First-principles data

## CaZn2P2 [P-3m1]
vdW-DF2 results
volume per atom: 21 Å³/atom
lab value: volume 19.31 Å³/atom (diffraction)

## Cs2In2As2O [C2/m]
DFT (PBEsol) results
volume per atom: 29 Å³/atom

## AgBO2 (silver metaborate) [C2/c, no. 15]
BLYP+D3(BJ) results
volume per atom: 12 Å³/atom

## ordered Zn0.5Hg0.5S [Pmc21, no. 26]
MACE-MPA-0 (machine-learned potential) results
volume per atom: 23 Å³/atom

## CaLa4Ag5 [P4/mmm, no. 123]
DFT (r2SCAN) results
volume per atom: 27 Å³/atom

## ordered MgTe0.25Se0.75 [Pm-3m, no. 221]
hybrid DFT (HSE06) results
volume per atom: 22 Å³/atom

## InMnVF6 [P312, no. 149]
DFT (PBEsol) results
volume per atom: 16 Å³/atom

## KRuO3 [P21/c]
hybrid DFT (HSE06) results
volume per atom: 20 Å³/atom

## Pb2SnSSe2 [I4/mmm, no. 139]
DFT (r2SCAN) results
volume per atom: 28 Å³/atom

## PtAg2Cu3 [R3m, no. 160]
DFT (PBEsol) results
volume per atom: 14 Å³/atom

## ZnPbSe2 [P4/mmm, no. 123]
hybrid DFT (HSE06) results
volume per atom: 25 Å³/atom

## InBi3Te4 [I4/mmm, no. 139]
SevenNet-l3i5 (machine-learned potential) results
volume per atom: 34 Å³/atom

## ordered Cs1.5K0.5H2SSe [P1, no. 1]
MS-B86bl results
volume per atom: 35 Å³/atom

## Mg4PdAl [I422, no. 97]
MACE-MPA-0 (machine-learned potential) results
volume per atom: 20 Å³/atom

## BeZn3S4 [P-43m, no. 215]
AM05+U results
volume per atom: 17 Å³/atom

## CePd2Al3In5 [Cm, no. 8]
DFT (r2SCAN) results
volume per atom: 21 Å³/atom

## Co4LiZnGe2 [P4/mmm, no. 123]
DFT (PBEsol) results
volume per atom: 11 Å³/atom

## bcc chromium
ADP (force field) results
volume per atom: 12 Å³/atom
lab value: volume 11.99 Å³/atom (diffraction)

## ordered In0.25Ga0.75Se [Pm-3m, no. 221]
GAM results
volume per atom: 25 Å³/atom

## MoCo5 [P-62m]
r2SCAN+rVV10 results
remark: doubtful
volume per atom: 11 Å³/atom

## Ca2CdI6 [P-31m, no. 162]
HSE06+D3 results
volume per atom: 41 Å³/atom

## ordered Mg0.25Cd0.25Zn0.25Hg0.25S [I-4, no. 82]
r2SCAN0 results
volume per atom: 23 Å³/atom

## SrCaMgP2 [Cmc21, no. 36]
OFR2 results
volume per atom: 24 Å³/atom

## Rb5H3Cl2 [C2/m]
r2SCAN+D4 results
volume per atom: 30 Å³/atom